Computed values

trigonal SbTe2 (#164) by optB86b-vdW -> ΔHf -0.04 eV per atom
Li6ZnGe2 (P3m1) by DFT (r2SCAN) -> ΔHf -0.34 eV per atom
cubic ordered Mg0.75Cd0.25S (#215) by hybrid DFT (HSE06) -> ΔHf -1.37 eV per atom
orthorhombic Ba2Ga6O11 (#58) by PBE0 -> ΔHf -2.25 eV per atom
rhombohedral AsBi3Te6 (#160) by r2SCAN+D4 -> ΔHf -0.18 eV per atom
cubic Cr2MgTe4 (#227) by DFT (r2SCAN) -> ΔHf -0.62 eV per atom
orthorhombic O3SrZn2 (#36) by DFT (PBEsol) -> ΔHf -1.91 eV per atom
orthorhombic InLaO (#63) by hybrid DFT (HSE06) -> ΔHf -2.11 eV per atom
Ag3Bi4O12 (Im-3) by r2SCAN+rVV10 -> ΔHf -0.76 eV per atom
monoclinic O7Si2Ti2 (#12) by DFT (r2SCAN) -> ΔHf -3.05 eV per atom
antimonselite (antimony triselenide) by r2SCAN+rVV10 -> ΔHf -0.29 eV per atom [experiment: formation enthalpy -128 kJ/mol (at 298.15 K, by direct synthesis calorimetry)]
monoclinic Ba2Sb2Sr (#14) by r2SCAN+rVV10 -> ΔHf -1.24 eV per atom
monoclinic FO3SeTm (#14) by r2SCAN+rVV10 -> ΔHf -2.67 eV per atom
Al2GeS (I-42d) by hybrid DFT (HSE06) -> ΔHf -0.48 eV per atom
monoclinic TiS3 (titanium trisulfide) (#11) by rev-vdW-DF2 -> ΔHf -1.09 eV per atom
tetragonal CrO6SbZr (#102) by r2SCAN+U -> ΔHf -2.57 eV per atom
tetragonal Fe3Ni2 (#123) by r2SCAN+rVV10 -> ΔHf -0.07 eV per atom
monoclinic C3Cr2Ho2 (#12) by DFT (r2SCAN) -> ΔHf -0.38 eV per atom
orthorhombic Al2O5Si (#58) by hybrid DFT (HSE06) -> ΔHf -3.07 eV per atom [experiment: formation enthalpy -2590.3 kJ/mol, or -3.3558 eV/atom (andalusite, 298 K)]
Cs2LiLa(BO3)2 (Pbcm) by DFT (r2SCAN) -> ΔHf -2.72 eV per atom
trigonal Bi2Pb2Se5 (#164) by HSE06+D3 -> ΔHf -0.50 eV per atom
rhombohedral Ba2PtZn (#160) by r2SCAN+rVV10 -> ΔHf -0.58 eV per atom
monoclinic AlMoO3 (#11) by DFT (r2SCAN) -> ΔHf -2.47 eV per atom
orthorhombic H4Ni3O5 (#62) by r2SCAN+U -> ΔHf -1.13 eV per atom
Ta3In (P4/mmm) by optB86b-vdW -> ΔHf 0.04 eV per atom
cubic Fe2InTi (#225) by revTPSS -> ΔHf -0.08 eV per atom
monoclinic O7Sc2Sn2 (#12) by DFT (r2SCAN) -> ΔHf -2.60 eV per atom
tetragonal Se2Ta5 (#139) by vdW-DF-cx -> ΔHf -0.41 eV per atom
BaSn3S4 (P21/c) by r2SCAN+rVV10 -> ΔHf -1.01 eV per atom
orthorhombic GaO3Sc (#33) by DFT (r2SCAN) -> ΔHf -2.95 eV per atom
Sr3ZnTa2O9 (P-3m1) by DFT (r2SCAN) -> ΔHf -3.10 eV per atom
cubic LiOsSc2 (#225) by DFT (r2SCAN) -> ΔHf -0.32 eV per atom